Calculated properties

Ga2AlP3 (Imm2) ([001]–[100] shear strain: +4.5%) was studied in LDA, where its energy relative to the unstrained cell equals 8.374 meV/atom and its shear stress equals 2.981 GPa. Au5Sb (R32) was studied in PBE+D3(BJ) (remark: doubtful: it includes the strain energy of another functional's geometry), where its formation energy equals 0.04 eV/atom. Within PBE, Ga4PAs2Sb (I-42m) is found to have a formation energy of -0.30 eV/atom. Within r2SCAN+rVV10, BiMnSe3 (C2/m) is found to have a net magnetic moment of 0.00 μB/atom. Within PBE0@PBE, Cd2ZnTe3 (Cmc2_1) (-1% biaxial strain parallel to (010)) is found to have a calculated band gap of 2.38 eV. A nanosheet of SnBiInTe4 was studied in HSE06@PBE (remark: doubtful), where its electron affinity equals 4.44 eV. ordered GaTe0.5Se0.5 (Fmmm) was studied in r2SCAN0 (remark: doubtful: the step to a band edge, which was taken from another method's bands, may not hold here), where its calculated band gap equals 1.26 eV. Measurements on GaTe0.5Se0.5 (alloy, monoclinic, C2/m) find a band gap of 1.8 eV (nanostructure, photoluminescence). Within PBE, Ca3HfCAs2 (P-6m2) (remark: doubtful) is found to have a density of states within about 0.2 eV of the Fermi level of 0.329 states/eV per atom.